Formula	Symmetry	Case	Method	Remark	Result	experimental value
Al3PSb2	Cm	Sn substituting for Al (next to 2 P and 2 Sb), 1 in 15	PBE+D3(BJ)	-	calculated width of the largest electronic gap close to EF 0.511 eV; calculated E_gap (HOMO-LUMO) 0.000 eV	-
rhombohedral Y2GaAlO6 (yttrium gallium aluminum oxide)	#146	indium replacing yttrium (site 1 of 2), substitution level 1/8	HSE06@PBE	-	calculated width of the largest electronic gap close to EF 5.406 eV; calculated E_gap (HOMO-LUMO) 5.406 eV	-
rhombohedral InAl2GaO6 (indium aluminum gallium oxide)	#146	silicon replacing aluminum (site 1 of 2), Si doping level: 25%	LDA	-	calculated width of the largest electronic gap close to EF 2.356 eV; calculated E_gap (HOMO-LUMO) 0.000 eV	-
rutile TiO2	P42/mnm	In substituting for Ti, under +1.2% of biaxial strain in the (001) plane, 12.5% In	rSCAN	-	calculated width of the largest electronic gap close to EF 2.301 eV; calculated E_gap (HOMO-LUMO) 0.000 eV	undoped TiO2 (rutile, P42/mnm): band gap = 3.0 eV (bulk)
WMoS2Se2	P3m1	-	HSE06@PBE	-	calculated width of the largest electronic gap close to EF 1.240 eV; calculated E_gap (HOMO-LUMO) 1.240 eV	WMoS2Se2 (alloy, P63/mmc): optical gap = 1.74 eV (nanostructure, UV-Vis absorbance)
trigonal ZrSnS4 (zirconium tin sulfide)	#164	-	optB88-vdW	-	calculated width of the largest electronic gap close to EF 0.768 eV; calculated E_gap (HOMO-LUMO) 0.768 eV	-
rhombohedral Li2MgMn3O8 (lithium magnesium manganese oxide)	#166	neutral magnesium-on-manganese antisite defect, periodic cell with 56 atoms	r2SCAN	-	calculated width of the largest electronic gap close to EF 1.895 eV; calculated E_gap (HOMO-LUMO) 0.000 eV	-
Cu2GaAlO4	P-3m1	neutral Al-on-Cu antisite, under -1.2% of biaxial strain in the (0001) plane, 32-atom cell	B3LYP	-	calculated width of the largest electronic gap close to EF 1.095 eV; calculated E_gap (HOMO-LUMO) 0.794 eV	undoped CuAl0.5Ga0.5O2 (alloy, R-3m): band gap = 2.84 eV (optical absorption)
6H-PbI2	P3m1	-	HSE06	-	calculated width of the largest electronic gap close to EF 2.953 eV; calculated E_gap (HOMO-LUMO) 2.953 eV	PbI2 (P-3m1): band gap = 2.32 eV (298 K, direct)
rhombohedral B2NP	#160	-	r2SCAN	-	calculated width of the largest electronic gap close to EF 0.554 eV; calculated E_gap (HOMO-LUMO) 0.554 eV	-
Li2TaNbO6	R3	W substituting for Nb, 1 in 4	HSE06	-	calculated width of the largest electronic gap close to EF 4.084 eV; calculated E_gap (HOMO-LUMO) 0.000 eV	-
orthorhombic SnO2 (tin oxide)	#65	bismuth replacing tin (site 2 of 2), biaxial ε∥ = +1% on (110), doping level 1/8	PBEsol	-	calculated width of the largest electronic gap close to EF 0.662 eV; calculated E_gap (HOMO-LUMO) 0.000 eV	undoped SnO2 (phase not stated): band gap = 3.5 eV (before swift heavy ion irradiation)
orthorhombic Ti2N2O	#36	neutral nitrogen self-interstitial, periodic cell with 30 atoms	r2SCAN0	doubtful	calculated width of the largest electronic gap close to EF 2.654 eV	-
4H-SiC	#186	-0.75% biaxial strain in the (0001) plane	HSE03	-	calculated width of the largest electronic gap close to EF 2.866 eV; calculated E_gap (HOMO-LUMO) 2.866 eV	unstrained SiC (4H, P63mc): band gap = 3.26 eV (below 5 K)
trigonal LiGaS2 (lithium gallium sulfide)	#156	neutral vacant gallium site, periodic cell with 36 atoms	HSEsol	-	calculated width of the largest electronic gap close to EF 1.341 eV; calculated E_gap (HOMO-LUMO) 0.566 eV; highest spin moment of any atom 0.830 μ_B	LiGaS2 (Pna21): optical gap = 4.02 eV (at 80 K, from a Tauc plot of absorption, on a single crystal)
orthorhombic GeSi2N4	#74	neutral vacant silicon site (6-fold site), periodic cell with 28 atoms	PBEsol	doubtful	calculated width of the largest electronic gap close to EF 1.155 eV	-
2H-CuAlO2	P63/mmc	Hg substituting for Al, 1 in 8	WC	doubtful: the moment doesn't fit the electron count, so bands are partly filled on this k-mesh	calculated width of the largest electronic gap close to EF 1.204 eV; calculated E_gap (HOMO-LUMO) 0.000 eV	-
Rb2SBr3I3	R3m	-	revPBE+D3(BJ)	-	calculated width of the largest electronic gap close to EF 0.546 eV; calculated E_gap (HOMO-LUMO) 0.546 eV	-
rhombohedral TiSi4C5	#160	nitrogen replacing carbon (site 2 of 5), substitution level 1/20	GFN1-xTB (tight binding)	-	calculated width of the largest electronic gap close to EF 0.869 eV; calculated E_gap (HOMO-LUMO) 0.000 eV	-
AlSb	P3m1	neutral Al vacancy, under +1% of biaxial strain in the (0001) plane, 36-atom cell	HSEsol	doubtful	calculated width of the largest electronic gap close to EF 0.633 eV; total magnetic moment per cell 3 μ_B	undoped AlSb (F-43m): band gap = 1.68 eV (27 K)
monoclinic Ga5PAs4	#8	silicon replacing arsenic (site 1 of 4), substitution level 1/20	PBE+D3	-	calculated width of the largest electronic gap close to EF 0.714 eV; calculated E_gap (HOMO-LUMO) 0.000 eV	undoped Ga5PAs4 (alloy, F-43m): band gap = 1.62 eV (300 K)
rhombohedral Al2PAs	#160	neutral lithium interstitial, periodic cell with 28 atoms	r2SCAN	-	calculated width of the largest electronic gap close to EF 1.690 eV; calculated E_gap (HOMO-LUMO) 0.000 eV	-
orthorhombic MgSiN2	-	carbon replacing nitrogen (site 1 of 2), substitution level 1/16	PBE	-	calculated width of the largest electronic gap close to EF 3.163 eV; calculated E_gap (HOMO-LUMO) 0.507 eV	undoped MgSiN2 (wurtzite-type superstructure, orthorhombic, Pna21): band gap = 5.6 eV (powder, X-ray absorption and emission spectroscopy)
orthorhombic RbAuSe (rubidium gold selenide)	#63	+1.5% biaxial strain in the (001) plane	PBEsol	-	calculated width of the largest electronic gap close to EF 1.653 eV; calculated E_gap (HOMO-LUMO) 1.653 eV	-